[PET-OMat-S (machine-learned potential)] Ti9O17 (P-1), +2% equibiaxial strain in (010), other strain components zero: strain energy = 10.71 meV per atom, average in-plane normal stress (+ tensile, − compressive) = 7.432 GPa
[r2SCAN] SrBa2I6 (P-62m): average volume per atom = 41 A^3/atom
[MACE-MPA-0 (machine-learned potential)] ordered Sn2Se2.5S0.5 (C2/m): average volume per atom = 28 A^3/atom
[SevenNet-l3i5 (machine-learned potential)] NpLi3O4 (Fmmm) (remark: without LO-TO splitting): maximum zone-center phonon frequency (no LO-TO splitting) = 621 cm-1
[r2SCAN] zirconium dialuminide (P6_222): average DOS within approximately ±0.2 eV of the Fermi level = 0.994 states/eV per atom
[HSE06] SnFeLaBaO6 (Pc), NSP calculation: calculated energy gap = 0.0 eV
[PBEsol] Y4Rh2Co2BC (I4/mmm), -1.5% uniaxial strain along [001], other dimensions held: calculated energy gap = 0.0 eV
[AFQMC] cubic PbZrO3 (Pm-3m): average volume per atom = 14 A^3/atom; vs expt.: PbZrO3 (Pbam): volume = 14.25 Å³/atom (300 K, diffraction)
[HSE06] Mg7Ga (P-6m2), on the lattice of Mg7Sn: calculated energy gap = 0.0 eV
[r2SCAN] Au5Pt (P2/m): calculated energy gap = 0.0 eV
[HSE06] ScAuSe2 (P3m1), in the unit cell of AgScSe2 (remark: doubtful): average electron effective mass = 0.21 mₑ
[MACE-MPA-0+D3(BJ) (machine-learned potential)] Hg2TlKSb2 (P-3m1): stiffness matrix element C44 = 13.61 GPa, Poisson's ratio (Voigt–Reuss–Hill average) = 0.305, longitudinal wave velocity of the polycrystalline aggregate = 2.221 km s⁻¹, transverse acoustic velocity vT in polycrystalline form = 1.177 km s⁻¹, ΘD (elastic) = 123.6 K
[vdW-DF-cx] Ga4NP2As (P3m1), in the unit cell of Al4NP2As: average DOS within approximately ±0.2 eV of the Fermi level = 0.053 states/eV per atom
[OFR2] La4AsSe3 (R-3m) (remark: doubtful: the k-mesh, or the interpolation on it, may be too coarse): average DOS within approximately ±0.2 eV of the Fermi level = 0.494 states/eV per atom
[r²SCAN+rVV10] NiCo3Lu2Si4 (Ibam), ordered Ibam structure with 50% unlike-atom pairs: calculated energy gap = 0.0 eV
[PBEsol] InSnAu2Co (P3m1), AFM, alternating (10-10) planes: magnetic moment = 0.0 Bohr magnetons per atom
[r2SCAN] RuPtPdCu (F-43m), on the lattice of FePtPdCu: magnetic moment = 0.7 Bohr magnetons per atom
[MACE-MPA-0 (machine-learned potential)] RuIr5Ta2Ge4 (I4/mmm): Voigt–Reuss–Hill shear modulus = 70.75 GPa, VRH-averaged elastic modulus E = 195.3 GPa, stiffness matrix element C11 = 343.7 GPa, stiffness matrix element C12 = 214.3 GPa, stiffness matrix element C13 = 228.7 GPa, stiffness matrix element C33 = 437.6 GPa
[HSE06] ordered Ba3As1.5P0.5 (Cm): average electron effective mass = 0.37 mₑ
[r²SCAN+SOC] orthorhombic calcium titanate (Pnma): calculated minimum direct band gap = 2.812 eV; vs expt.: smallest direct gap = 3.5 eV (orthorhombic perovskite, Gamma-Gamma, approximate)
[HSE06] Sr4As2ClBr (Imma): average volume per atom = 32 A^3/atom
[LDA] SnBi4Te4 (C2/m) (remark: doubtful: it includes the strain energy of another functional's geometry): enthalpy of formation = -0.1 eV per atom
[PET-OMAD-S (machine-learned potential)] SnCdPbS3 (P3m1): enthalpy of formation = -0.5 eV per atom
[WC] RhHfLiGe (F-43m): Poisson's ratio (Voigt–Reuss–Hill average) = 0.302, longitudinal wave velocity of the polycrystalline aggregate = 4.894 km s⁻¹, transverse acoustic velocity vT in polycrystalline form = 2.604 km s⁻¹, ΘD (elastic) = 352.9 K